HfTiSi2 in Pmc21, (010) surface, 10.3 Å film
functional: DFT-PBE
mean distance to the nearest neighbour: 2.517 Å
distance between the film's outermost nuclei: 9.336 Å
shortest distance between two atoms: 2.388 Å

L12 Ag3Au in Pm-3m, No. 221, neutral interstitial N, 32-atom simulation cell
functional: DFT-PBE
largest shift of a host atom: 0.138 Å

GeSiO4 in P21, No. 4, neutral Si vacancy defect, 24-atom supercell, referenced to the pure elements
functional: DFT-PBEsol
defect formation energy: 15.37 eV

zinc-blende scandium nitride in F-43m, No. 216
functional: MACE-MPA-0 (machine-learned potential)
volume: 14.7 Å³/atom
experiment: ScN (Fm-3m): volume 10.94 Å³/atom (diffraction)

GeSiN2O, slab cut parallel to the (100) plane, thickness: approx. 10 Å, indexing: ordered cell, substitution: Sb for outermost N
functional: PBE0@PBE
ionization energy: 5.35 eV

silica, slab cut parallel to the (100) plane, approximately 8 Å thick, with S on the outermost O sites
functional: DFT (LDA)
electron affinity: 2.00 eV

NaMnH4(010) slab in Cmmm, No. 65, t_film = 10.2 Å
functional: DFT-PBEsol
surface energy: 0.12 J/m2

SrCaTi2O6 in I-42m, (100) surface, 8.1 Å film
functional: DFT-r2SCAN
ionization energy: 6.39 eV

Zn2SeTe(11-20) slab in R3m, No. 160, t_film = 6.2 Å
functional: DFT-r2SCAN
mean distance to the nearest neighbour: 2.455 Å
distance between the film's outermost nuclei: 4.695 Å
shortest distance between two atoms: 2.380 Å

NaLiTaNbO6 in R3
functional: DFT (LDA)
remark: doubtful: it includes the strain energy of another functional's geometry
energy of formation: -2.92 eV/atom

In2GaN3(11-20) slab in P3m1, No. 156, t_film = 3.4 Å
functional: DFT-PBEsol
calculated smallest direct gap: 1.487 eV

TiSnS4 in P-3m1, No. 164, neutral Sn vacancy defect, 24-atom simulation cell
functional: PBE+D3(BJ)
mean outward shift of the defect site's first shell of neighbours: -0.276 Å
largest shift of a host atom: 1.747 Å